Simulation summary

Calculations on tetragonal platinum monosulfide with PBEsol yield a computed VBM–CBM gap of 0.5 eV. As measured, it has an optical gap of 1.4 eV (at an unstated temperature, by diffuse reflectance).
Calculations on tetragonal Ti6Ru2Zn3Cd [I4mm] with PBEsol yield a near-Fermi-level density of states (DOS, window half-width ≈ 0.4 eV) of 0.702 states/eV per atom, a VRH shear modulus G of 66.81 GPa, a Young's modulus (Voigt–Reuss–Hill average) of 174.2 GPa, a highest zone-center phonon frequency of the computed cell of 305.9 cm^-1, a formation energy referenced to the P4/mmm phases of Ti3RuZn2 and Ti3RuCd2 of 16.08 meV per atom and a Voigt-Reuss-Hill Poisson ratio ν_VRH of 0.303.
With PBEsol, we obtain for Zr2NbRuN4 [Pmm2] a ΔEf of -1.1 eV atom⁻¹.
Calculations on tetragonal Rh3Cu [P4/mmm] with PET-OMAD-S (machine-learned potential) yield a VRH shear modulus G of 127.8 GPa, a Young's modulus (Voigt–Reuss–Hill average) of 327.6 GPa, an elastic stiffness constant C11 of 455.2 GPa, an elastic stiffness constant C12 of 134.2 GPa, an elastic stiffness constant C13 of 189.7 GPa and an elastic stiffness constant C33 of 326.7 GPa.
With HSE06, we obtain for rhombohedral GeSi7C2 [R3m] a minimum optical phonon frequency ω_min at the Γ point (imaginary modes negative) of 85.27 cm^-1.
With HSE06, we obtain for beta-disodium disulfide [P63/mmc] a computed VBM–CBM gap of 2.4 eV.
Calculations on trigonal Ca2MgSe3 [P-3m1] with vdW-DF3-opt2 (remark: without LO-TO splitting) yield a highest Γ-point phonon frequency of 285 cm^-1.
With PBEsol, we obtain for Ca2CuN2 [C2/m] (remark: doubtful: the gap is so narrow that the bands may be crossed or inverted) a computed smallest direct gap of 0.246 eV.